formula	method	theoretical E_gap [eV]	measured
beta-BiI	r²SCAN+D3(BJ)	0.8	band gap 0.12 eV (at 316 K, by angle-resolved photoemission, on a single crystal)